Simulation summary

Q: What does SOGGA give for LaIr2Ga2 (space group I4/mmm, tetragonal)?
A: The volume is 18.1 Å³/atom.

Task: estimate the rVV10 result for Mo2TaSnS8 (space group Amm2).
Answer: volume 20.5 Å³/atom

Q: What does OFR2 give for W3GaC2 (space group P6_3/mmc, hexagonal) (at 8 GPa)?
A: The volume is 12.0 Å³/atom.

Q: What does rSCAN give for K4BeAsP (space group R3m)?
A: The volume is 33.0 Å³/atom.

Q: What does PET-OMAD-S (machine-learned potential) give for ordered PbS0.25Se0.5Te0.25 (space group C2/m, monoclinic) (+0.75% biaxial strain in the (001) plane)?
A: The volume is 29.1 Å³/atom.

Task: estimate the PET-MAD-S 1.6 (machine-learned potential) result for TiInSn (space group Cmcm, orthorhombic).
Answer: volume 20.7 Å³/atom

Task: estimate the HSE06 result for CsKTi2O12I2 (space group C2) (+0.8% biaxial strain in the (001) plane).
Answer: volume 16.7 Å³/atom

Task: estimate the PET-OMat-S (machine-learned potential) result for SrLa2Te2F4 (space group I4/mmm).
Answer: volume 21.5 Å³/atom

Q: What does r²SCAN give for NbRu5Al4 (space group P4/mmm)?
A: The volume is 13.8 Å³/atom.

Task: estimate the PBEsol result for Pt2CuAl (space group P4/mmm, tetragonal).
Answer: volume 13.6 Å³/atom

Q: What does OFR2 give for U2Ta (space group P6/mmm, hexagonal)?
A: The volume is 18.8 Å³/atom.

Q: What does PET-OMat-S (machine-learned potential) give for W3Al (space group P4/mmm, tetragonal)?
A: The volume is 15.8 Å³/atom.

Task: estimate the PBEsol result for chalcopyrite AuInSe2.
Answer: volume 27.1 Å³/atom

Task: estimate the PBEsol result for Mo3Pt5 (space group Pmm2, orthorhombic).
Answer: volume 15.0 Å³/atom

Task: estimate the SevenNet-l3i5 (machine-learned potential) result for W2Ir3Co3 (space group P-6m2, hexagonal).
Answer: volume 13.5 Å³/atom

Q: What does r²SCAN+D3(BJ) give for CBr2Se4 (space group Pna2_1, orthorhombic) (-1.5% uniaxial strain along [010]) (remark: doubtful: it relaxed to a cell whose proportions differ from the given one's by over 8%)?
A: The volume is 26.7 Å³/atom.
Experimentally, unstrained CBr2Se4 (Pna21) has a volume of 26.82 Å³/atom (diffraction).

Q: What does rSCAN give for niobium mononitride (NbN) (space group Cmcm, orthorhombic)?
A: The volume is 11.0 Å³/atom.
As measured, NbN (Fm-3m) has a volume of 10.57 Å³/atom (diffraction).

Q: What does PBEsol give for HfPtNi4 (space group F-43m, cubic)?
A: The volume is 12.4 Å³/atom.

Task: estimate the r²SCAN result for CsRbAgP (space group P2_1/m, monoclinic).
Answer: volume 33.2 Å³/atom

Q: What does r²SCAN give for BeCd6Se7 (space group R3, rhombohedral)?
A: The volume is 26.8 Å³/atom.

Task: estimate the PBEsol result for Pb7S2Se2Te3 (space group C2/m, monoclinic).
Answer: volume 29.7 Å³/atom

Q: What does r²SCAN give for RuCo2CuAl4 (space group I4/mmm, tetragonal) (-1.5% biaxial strain in the (001) plane)?
A: The volume is 12.0 Å³/atom.

Q: What does PET-OMat-S+D3(BJ) (machine-learned potential) give for BiAs7S12 (space group Pm, monoclinic)?
A: The volume is 21.5 Å³/atom.

Q: What does MACE-MPA-0 (machine-learned potential) give for SrCoNiP2 (space group F222, orthorhombic) (F222 order)?
A: The volume is 17.0 Å³/atom.